Simulation summary

zinc metasilicate (Cm, no. 8), +1% biaxial strain in the (001) plane; rigid-ion Morse (force field); cell volume per atom 10.2 Å3/atom; vs lab value: unstrained ZnSiO3 (C2/c): volume 11.05 Å³/atom (diffraction)
Li₄In₂GaAs (R3̄m, no. 166); SevenNet-0 (machine-learned potential); cell volume per atom 18.0 Å3/atom
TeMoO₆ (P4/mbm, no. 127), at 10 GPa; PBEsol; cell volume per atom 12.0 Å3/atom
HoNiAl₉ (P6₃/mmc, no. 194); PBE; cell volume per atom 17.5 Å3/atom
hexagonal close-packed rhenium, at 10 GPa; LDA; cell volume per atom 14.0 Å3/atom; vs lab value: Re (P63/mmc) at ambient pressure: volume 14.71 Å³/atom (diffraction)
silver indium sulfide (P3m1, no. 156); LDA; cell volume per atom 23.6 Å3/atom; vs lab value: AgInS2 (R-3m): volume 19.76 Å³/atom (diffraction)
ZrSn₃S₄Se₄ (P3m1, no. 156); PBE+D3(BJ); cell volume per atom 23.8 Å3/atom
YGa2AlN4 (Pm), -0.8% uniaxial strain along [100]; PBEsol; cell volume per atom 12.5 Å3/atom